First-principles data

compound	space group	system	theory	remark	result	measured
ScIn2AlN4	Cmmm	-	PET-MAD-S 1.6 (machine-learned potential)	without LO-TO splitting	highest optical phonon frequency at Γ 684 cm^-1	-
MgPb3Sn2S6	C2/m, no. 12	under 4 GPa	PBE0	doubtful: differences from other cells or methods may come from unequal k-meshes, smearings or other settings	computed direct band gap 0.849 eV	-
ZrAuGa	F-43m, no. 216	-0.75% uniaxial strain parallel to [001]	GGA-PBEsol	-	ΔE vs. the undeformed cell 0.405 meV atom⁻¹; axial stress under uniaxial loading (tensile positive) -0.788 GPa	-
SrPd2P2	P4/mmm, no. 123	-	GGA-PBEsol	-	lowest Γ-point phonon frequency excluding acoustic modes (imaginary reported as negative) 104.3 cm^-1; basal-plane ρ_e-ph at room temperature 25.59 micro-ohm cm; phonon resistivity ρ_ph parallel to c at room temperature 29.80 micro-ohm cm; dimensionless electron–phonon coupling λ_el-ph 0.787; mean free path of electrons at room temperature 10.16 nm	SrPd2P2 (I4/mmm): electron–phonon coupling constant 0.42 (single crystal, by McMillan's formula)
CrB-type nickel monoboride	-	-4.5% axial strain along [010] at fixed cross-section	MACE-MPA-0 (machine-learned potential)	without LO-TO splitting	highest optical phonon frequency at Γ 783 cm^-1	-
Ru2Ga3	I4/mmm, no. 139	+1.5% uniaxial strain parallel to [100]	rev-vdW-DF2	-	V/N 14.1 Å^3/atom	-
Li2RaGeSe4	I-42m, no. 121	-	HISS	-	computed direct band gap 2.797 eV	-
ZnO (zinc(II) oxide)	P3m1, no. 156	+2.4% equibiaxial strain in (0001)	GW (G₀W₀@HSE06)	-	computed direct band gap 2.862 eV	unstrained ZnO (P63mc): band gap 3.2 eV (bulk)